Formula  Symmetry  System  Method  Result  lab value
YF3  P63/mmc  -  LC-ωPBE  calculated minimum vertical band gap 15.96 eV  -
orthorhombic Ba2SnO4  Fddd  -  DD-r2SCANH  calculated minimum vertical band gap 5.455 eV; median photon energy hν for optical transitions 11.76 eV  -
orthorhombic MgSiN2  Pna21  at 4 GPa  HSE06  calculated minimum vertical band gap 6.255 eV; median photon energy hν for optical transitions 11.13 eV  MgSiN2 (Pna21): smallest direct gap = 6.35 eV (film, optical transmittance)
Pb6CdSTe6  R3m  +1% biaxial strain in the (0001) plane  HSE06  calculated minimum vertical band gap 1.031 eV  -
orthorhombic Cd2MgS2Se  Imm2  -  GLLB-SC  calculated minimum vertical band gap 3.054 eV  -
orthorhombic GaSH  Amm2  -  SCAN+rVV10  calculated minimum vertical band gap 3.321 eV  -
triclinic ordered Cu2HgSi0.5Ge0.5S2Se2  P1  pressurized to 2 GPa  r²SCAN  calculated minimum vertical band gap 0.321 eV  -
trigonal TiPtS4  P-3m1  -  HSE06+D3  calculated minimum vertical band gap 1.226 eV  -
orthorhombic In4GaB2P7  Imm2  (010) in-plane biaxial strain of +3%  HSE12  calculated minimum vertical band gap 1.361 eV; median photon energy hν for optical transitions 5.116 eV  -
monoclinic GeS2  P21/c  -  evGW@r2SCAN  calculated minimum vertical band gap 4.166 eV  -
C6H3F3  C2/c  at 4.5 GPa  LDA  calculated minimum vertical band gap 4.224 eV  -
orthorhombic MgSnO2  Imma  keeping the CdSnO2 lattice  evGW0@r2SCAN  calculated minimum vertical band gap 3.098 eV  -